Simulation summary

SrYIn₄ [I4̄m2, tetragonal] | r2SCAN+SOC | atomic volume: 30 Å³/atom
AgAlSe₂ [P3m1, trigonal], uniaxial strain ε = -0.75% along [11̄00] | DFT-HSE06 | theoretical E_g (direct): 1.975 eV | strain energy: 0.317 meV atom⁻¹ | uniaxial tensile stress (negative in compression): -0.639 GPa; vs measured: unstrained AgAlSe2 (I-42d): band gap = 2.55 eV